Calculated properties

At the r²SCAN+D4 level, AlPS4 in I-4 shows a volume of 22.1 Å³ per atom. Measurements on AlPS4 (P222) find a volume of 23.99 Å³/atom (diffraction).

According to revTPSS, Co2GaAl in P4/mmm has a volume of 11.3 Å³ per atom.

According to DFT-r2SCAN, TiTaWMo in Pmmm has a volume of 16.3 Å³ per atom.

At the r²SCANh level, Li2MgZnH6 in R3 (at 6 GPa) shows a volume of 7.9 Å³ per atom.

According to r²SCAN+SOC, trigonal BaSi2 in P-3m1 has a volume of 25.5 Å³ per atom. As measured, it has a volume of 25.20 Å³/atom (diffraction).

According to DFT-PBEsol, LaYV2O8 in I-4 has a volume of 12.4 Å³ per atom.

According to DFT-HSE06, PbSi4GeC4 in Cm has a volume of 13.3 Å³ per atom.

At the DFT-HSE06 level, VReP2 in P-3m1 shows a volume of 13.2 Å³ per atom.